rhombohedral LaNd (R-3m) was studied in MACE-MPA-0 (machine-learned potential), where its lowest optical phonon at the zone centre (negative if imaginary) equals 44.98 cm⁻¹. Within HSE06@PBE, monoclinic GeSi3 (C2/m) (-1.5% strain applied along the [100] axis) (remark: doubtful: the k-points may have missed a band edge, or a crossing of bands) is found to have a computed band gap of 1.03 eV. As measured, CuPd (Pm-3m) has a volume of 13.34 Å³/atom (diffraction). Within MS2, B2 CuPd is found to have a volume of 13.0 Å³/atom. orthorhombic TaSi (Cmmm) was studied in LDA, where its density of states within about 0.2 eV of the Fermi level equals 0.411 states/eV per atom and its mean Fermi velocity equals 8.350 10⁵ m/s. Hf2ZrTiS8 (P2/m) (-2% biaxial strain in the (001) plane) was studied in PBE (remark: doubtful: the gap is so narrow that the bands may be inverted), where its mean electron mass equals 0.48 m_e. Within GW (G₀W₀@PBE), Al2PSb (P3m1) (-1.5% uniaxial strain along [11-20]) is found to have a computed smallest direct gap of 1.005 eV. Within LDA, ScB5As6 (Amm2) is found to have a volume of 15.3 Å³/atom. When Si3N4 (P63/m) is measured, the highest zone-centre phonon is 1047 cm⁻¹ (Raman). Within PBEsol, β-Si3N4 (input structure in space group P63/m) (remark: without LO-TO splitting) is found to have a top optical phonon of 1040 cm-1.